First-principles data

According to DFT-PBE, a 2D sheet of FeMnTe₂ (+1% in-plane uniaxial strain perpendicular to the shortest lattice vector) has a DOS within ~0.2 eV of EF of 0.607 states/eV per atom, a spin polarization ratio near the Fermi energy of 52.05 % and a highest spin magnetic moment among all atomic sites of 2.006 μ_B.
According to DFT-PBEsol, rhombohedral CdS (cadmium sulfide) [R3m, #160] has a volume of 25 A^3/atom. As measured, CdS (F-43m) has a volume of 24.81 Å³/atom (diffraction).
According to DFT-PBEsol, cubic AlTa₃ [Pm3̄n, #223] has a D_calc of 13.86 g/cm³, a mean nearest-neighbor separation of 2.651 Å, a unit cell dimension a of 5.149 Å and a ⟨d⟩ from the Ta site to its 14 NNs of 2.992 Å.
At the rSCAN level, TiIrCo2 [P4/mmm] (+1% biaxial strain in the (110) plane, other dimensions held) shows a DOS within ~0.2 eV of EF of 0.994 states/eV per atom and an average vF of 3.116 10⁵ m/s.
According to DFT-PBE, rhombohedral CoFeSi₄ [R3̄m, #166] has a DOS within ~0.2 eV of EF of 0.599 states/eV per atom.
According to hybrid DFT (HSE06), orthorhombic CeEu₃O₄ [Amm2, #38] (at a pressure of 15 GPa) has a highest spin magnetic moment among all atomic sites of 6.526 μ_B.
According to DFT-PBEsol, ScZn2 [P6/mmm] (at 3 GPa) has a DOS within ~0.2 eV of EF of 0.704 states/eV per atom and an average vF of 4.663 10⁵ m/s.
At the PBEsol+D3(BJ) level, Sn4S3Se5 [Cm] (remark: doubtful) shows a harmonic mean of the directional hole effective masses of 0.853 m_0.